1. γ-Ba₄Ta₂O₉ (No. 176), neutral point defect V_{Ba} (site 1 of 3), calculated in a cell of 30 atoms: LDA total spin moment per cell 2 μB, highest spin moment of any atom 0.280 μB
2. WMoTe₄ (No. 164), point defect Sc_{Mo}, Sc doping level: 16.7%: rev-vdW-DF2 (remark: doubtful: the moment doesn't fit the electron count, so bands are partly filled on this k-mesh) total spin moment per cell 1.604 μB, highest spin moment of any atom 0.445 μB
3. GaB₄P₅ (No. 8), neutral point defect Ga_{P} (site 1 of 5), pure-element reservoirs, 30-atom supercell: PBE+D3(BJ) (remark: doubtful: it includes the strain energy of another functional's geometry) ΔE_f 2.5 eV
4. CdCl2 (R-3m), sheet, 1 layer: PBEsol+D3(BJ) E_vac − E_VBM 8.0 eV
5. wurtzite InSb (11-20) (No. 186), 4.7-Å-thick slab: r2SCAN mean nearest-neighbour distance 2.788 Å, film thickness t from the outermost nuclear positions 2.912 Å, shortest interatomic distance 2.788 Å
6. In₂Ga₂Te₃S (No. 160): PBE+D3(BJ) bulk modulus B 27 GPa
7. InGa₂P₃ (No. 186), neutral point defect V_{In}, calculated in a cell of 36 atoms: r2SCAN (remark: doubtful) total spin moment per cell 1.02 μB
8. InGaSe₂ (No. 160): PBE+D3(BJ) atomic volume 27 Å³ per atom
9. TiSn₂Se₆ (No. 148), neutral point defect Liᵢ, calculated in a cell of 36 atoms: PBE+D3(BJ) greatest distance moved by any host atom 0.283 Å
10. Ga₄As₃P (No. 215), neutral point defect V_{As}, calculated in a cell of 32 atoms: PBE (remark: doubtful) total spin moment per cell 0.142 μB, highest spin moment of any atom 0.010 μB
11. BaTe₃ (100) (No. 113), 7.9-Å-thick slab: HSE06 E_vac − E_VBM 5.7 eV
12. HfTi₄N₅ (No. 166), point defect Ta_{Hf}, site fraction 1/4: r2SCAN N(E) within ~0.4 eV of E_F 0.405 states/eV per atom
13. Pb₃STe₂ (10-10) (No. 164), 7.8-Å-thick slab: HSE03 calculated minimum vertical band gap 0.971 eV
14. GaAlN₂ (No. 156): r2SCAN a-axis lattice constant 3.143 Å, c lattice constant 5.093 Å, theoretical density 4.752 g/cc, mean nearest-neighbour distance 1.906 Å, average bond length from Ga to its 4 closest atoms 1.940 Å
15. HfSnS₄, (110) thin film, approx. thickness: 8 Å, orientation: {100} (parent cubic basis), substitution: Se for outermost S: PBEsol calculated minimum vertical band gap 0.734 eV
16. RuFe (Pm-3m): PBE atomic volume 13 Å³ per atom
17. scheelite-type PbWO₄ (No. 88): PBE conduction-band effective mass 0.96 m0
18. zinc-blende SiGe (110) (No. 216), hydrogen-terminated film, 7.9 Å thick: r2SCAN electron affinity (EA) 3.2 eV
19. Ge3SiO8 (Cmmm): r2SCAN a-axis lattice constant 6.148 Å, lattice constant b 6.168 Å, c lattice constant 5.658 Å
20. TaNb2N3 (R32), neutral Ta vacancy, under -1% of biaxial strain in the (0001) plane, 24-atom cell, from the pure elements: PBE (remark: doubtful: it includes the strain energy of another functional's geometry) ΔE_f 3.1 eV
21. KRb₃Se₂Br₆Cl₆ (No. 160), point defect Sb_{Se} (site 2 of 2), site fraction 1/4: PBE+D3(BJ) a-axis lattice constant 7.324 Å, c lattice constant 35.47 Å, avg. dopant–NN distance (6 neighbors) 2.605 Å, lattice volume change on a per-atom basis 1.254 %
22. PtNiSi₂ (No. 26): MACE-MPA-0 (machine-learned potential) atomic volume 14 Å³ per atom
23. WMo₂Si₆ (001) (No. 71), 4.8-Å-thick slab: PBEsol mean nearest-neighbour distance 2.537 Å, film thickness t from the outermost nuclear positions 3.033 Å, shortest interatomic distance 2.526 Å
24. rock-salt SrO: PBE formation energy per atom -2.7 eV per atom; vs lab value: formation enthalpy -592 kJ/mol (298 K, Kubaschewski thermochemical tables)